Computed values

We ran revTPSS on orthorhombic BaBr2 [Pnma] and found that its calculated least direct gap is 4.48 eV.
When Os [P63/mmc] is calculated with r2SCAN+D3, the volume is 13.9 Å³ per atom. Experiment gives it a volume of 13.99 Å³/atom (diffraction).
When rutile ruthenium dioxide is calculated with PBEsol (remark: without LO-TO splitting), the highest zone-center phonon is 715 cm⁻¹. When it is measured, the highest zone-centre phonon is 716 cm⁻¹ (rutile, single crystal, B2g, highest of Raman-active modes only, Raman scattering).
We ran HSEsol on K<sub>2</sub>EuGeSe<sub>5</sub> [P2<sub>1</sub>/c] and found that its formation energy is -1.16 eV per atom.
We ran PET-OMATPES (a learned potential that was trained on r2SCAN), at its own relaxed structure and not DFT's on monoclinic gallium oxide and found that its formation energy is -2.06 eV per atom. As measured, Ga2O3 (C2/m) has a formation enthalpy of -1089 kJ/mol (298.15 K).
When L12 FePt3 [Pm-3m] is calculated with r2SCAN+rVV10, the cohesive energy is 6.12 eV per atom.
We ran r2SCANh on Na2WO4 [Fd-3m] and found that its electronic permittivity is 2.68.
We ran revPBE+D3 on CdI2-type vanadium(II) chloride [P-3m1] and found that its volume is 19.8 Å³ per atom.
We ran MS2 on In<sub>6</sub>S<sub>7</sub> (hexaindium heptasulfide) [P2<sub>1</sub>/m] and found that its formation energy is -0.54 eV per atom.
We ran PBE0 on geikielite (magnesium titanate) [R-3] (remark: without LO-TO splitting) and found that its highest zone-center phonon is 729 cm⁻¹. Experiment gives MgTiO3 (R-3) a highest zone-centre phonon of 714 cm⁻¹ (powder, 293 K, Raman spectroscopy).
We ran BEEF-vdW on chalcopyrite CuInSe2 [I-42d] and found that its elastic constant C33 is 64.8 GPa, its elastic constant C44 is 28.2 GPa and its elastic constant C66 is 28.1 GPa.
When the La-Ir compound LaIr<sub>3</sub> [R-3m] is calculated with AM05, the lattice constant a is 5.334 Å and the lattice constant c is 26.318 Å. Measurements on it find a = 5.32, c = 26.34 Å (rhombohedral PuNi3 type, hexagonal setting, diffraction).
We ran vdW-DF3-opt2 on witherite (barium carbonate) and found that its lattice constant a is 6.309 Å, its lattice constant b is 5.329 Å and its lattice constant c is 8.913 Å. In experiments on BaCO3 (Pnma), a = 5.31 Å (oP20, on the paper's own axes).
We ran r2SCAN on layered perovskite strontium orthotitanate and found that its cohesive energy is 6.14 eV per atom.
We ran r2SCAN+D4 on Mo<sub>2</sub>S<sub>3</sub> (molybdenum sesquisulfide) [P2<sub>1</sub>/m] and found that its volume is 16.5 Å³ per atom. In experiments on Mo2S3 (P21/m), the volume is 16.48 Å³/atom (diffraction).
When pyrite-type nickel disulfide [Pa-3] is calculated with PET-OMATPES (a learned potential that was trained on r2SCAN), at its own relaxed structure and not DFT's, the volume is 15.4 Å³ per atom. As measured, it has a volume of 15.24 Å³/atom (135 K, diffraction).
When Ni<sub>2</sub>B (dinickel boride) [I4/mcm] is calculated with r2SCAN, the lattice constant a is 4.927 Å and the lattice constant c is 4.215 Å. In experiments on it, a = 4.993, c = 4.249 Å (CuAl2 type).
When antifluorite magnesium stannide is calculated with HSE06+D3, the lattice constant a is 6.640 Å. In the lab, it shows a = 6.777 Å (fluorite type (C1)).
We ran vdW-DF3-opt2 on Ba<sub>2</sub>B<sub>10</sub>O<sub>17</sub> [P-1] and found that its volume is 10.6 Å³ per atom. Experimentally, Ba2B10O17 (P-1) has a volume of 10.64 Å³/atom (296 K, diffraction).
We ran BEEF-vdW on CrS (chromium(II) sulfide) [C2/c] (remark: in its own antiferromagnetic order) and found that its magnetic moment is 0.00 μB per atom.
We ran LDA on La<sub>2</sub>O<sub>2</sub>(SO<sub>4</sub>) (lanthanum oxysulfate) [C2/c] and found that its formation energy is -3.07 eV per atom.
When LuCo3B2 [P6/mmm] is calculated with HSE06+D3, the volume is 10.5 Å³ per atom. Experiment gives LuCo3B2 (P6/mmm) a volume of 10.77 Å³/atom (diffraction).
When GdNi [Cmcm] is calculated with r2SCAN, the spin moment of Gd is 7.17 μB.
When LiCrGe2O6 [P21/c] is calculated with SCAN, the magnetic moment is 0.30 μB per atom.